compound	space group	system	functional	remark	result	measured
AgCu₃Al₃	I4mm	-	MACE-MPA-0 (machine-learned potential)	-	E_f -0.10 eV/atom	-
VHg	R-3m	-	r²SCAN	not the ground state; doubtful: it relaxed to a cell whose proportions differ from the given one's by over 8%	electronic DOS in a window of about ±0.2 eV centered on the Fermi energy 0.830 states/eV per atom; mean Fermi velocity ⟨vF⟩ 2.663 10⁵ m/s; DOS spin polarization near EF 50.55 %; maximum local spin moment 2.210 μB; relative energy vs. the P21/m polymorph 69.49 meV/atom	-
trirutile-type lithium hexafluorotitanate	-	biaxially strained by +1.6% in the (100) plane	r²SCAN	-	c lattice constant 8.994 Å; ρ 3.053 g/cm^3; nearest-neighbor distance averaged over all atoms 1.907 Å; shortest F–neighbor distance in the first coordination shell 1.881 Å; longest F bond length in the first coordination shell 2.078 Å; out-of-plane strain ε⊥ for the (100) orientation -1.404 %	unstrained Li2TiF6 (P42/mnm): a = 4.63, c = 8.935 Å (diffraction)
L10 TiIr	-	-1.6% axial strain in the [110] direction	r²SCAN	-	electronic DOS in a window of about ±0.2 eV centered on the Fermi energy 0.875 states/eV per atom; mean Fermi velocity ⟨vF⟩ 4.562 10⁵ m/s; strain energy 2.120 meV/atom; longitudinal stress in uniaxial tension (+) or compression (−) -2.997 GPa	-
Zr₂VAl₃	R3̄m	alternating spin-up and spin-down (0001) planes	GGA-PBEsol	-	volume per atom 17.3 Å³/atom	-
Mg4Sn4TeSSe6	Cm	-	MACE-MPA-0 (machine-learned potential)	-	volume per atom 28.9 Å³/atom	-
C₆H₈N₁₀O₁₀	P1̄	biaxially strained by -1.6% in the (010) plane	rVV10	-	strain energy 0.653 meV/atom; average in-plane stress (tensile positive) -0.668 GPa	-
Sr2Au3AlGe4	P-4m2	+1.6% uniaxial strain along [001], other dimensions held	MS-B86bl	-	calculated band gap Eg 0.00 eV	-
B2Al3As4Sb	Imm2	-	r²SCAN	doubtful	harmonic mean of the directional hole effective masses 0.345 m₀	-
YSc3In2N6	Amm2	-2.4% biaxial strain in the (001) plane	rSCAN	-	volume per atom 12.1 Å³/atom	-
CuBeSe₂	I4̄2d	-0.5% axial strain in the [110] direction	HSE	-	electronic DOS in a window of about ±0.2 eV centered on the Fermi energy 0.515 states/eV per atom	-
C₁₁H₁₅CuCl₂N₂O₂	P1	P = 1 GPa	r²SCAN+D3(BJ)	-	calculated Eg (direct) 0.728 eV	-
SrZnGe2O6	R-3	-	GGA-PBEsol	-	static dielectric constant 10.4	-
Hf₃Ti₂S₅Se₅	Cm	biaxially strained by -3% in the (010) plane	rVV10	-	electronic DOS in a window of about ±0.4 eV centered on the Fermi energy 0.268 states/eV per atom; strain energy 12.39 meV/atom; average in-plane stress (tensile positive) -3.005 GPa	-
PbCd3S3Se	R3m	at 6 GPa	GGA-PBEsol	-	calculated Eg (direct) 1.073 eV	-
antimony (Sb)	Fm3̄m	-	MS2	-	electronic DOS in a window of about ±0.2 eV centered on the Fermi energy 0.672 states/eV per atom; mean Fermi velocity ⟨vF⟩ 14.58 10⁵ m/s	-
Mg2Y3	P4/mmm	at 6 GPa	GGA-PBEsol	doubtful	refractive index at 589 nm 2.959; refractive index at 193 nm 1.171	-
IrNiCoCu	P3m1	-	revTPSS	-	electronic DOS in a window of about ±0.2 eV centered on the Fermi energy 0.969 states/eV per atom; mean Fermi velocity ⟨vF⟩ 3.114 10⁵ m/s; DOS spin polarization near EF -38.39 %; maximum local spin moment 1.868 μB	-
Y₂Ga₂Ge₂N	I4/mmm	-	DFT-LDA	-	electronic DOS in a window of about ±0.2 eV centered on the Fermi energy 0.389 states/eV per atom	-
VMn₂Ge	P4/mmm	biaxially strained by -1.2% in the (100) plane	LDA+SOC	-	net magnetization 0.19 μB per atom	-
MgZn₃SeTe₃	P3m1	at the lattice parameters of MgCd₃SeTe₃	HSE	-	calculated Eg (direct) 1.187 eV; harmonic mean of the directional hole effective masses 0.299 m₀	-
C₆H₅FN₂O₂	P2₁/c	-	r²SCAN+D3(BJ)	-	volume per atom 9.4 Å³/atom	volume 9.74 Å³/atom (120 K, diffraction)
Ta₂Co₂SiGe	Pm	-	MACE-MPA-0 (machine-learned potential)	-	bulk modulus B0 131 GPa	-
PdCu8	I4/mmm	-	r²SCAN	-	volume per atom 11.9 Å³/atom	-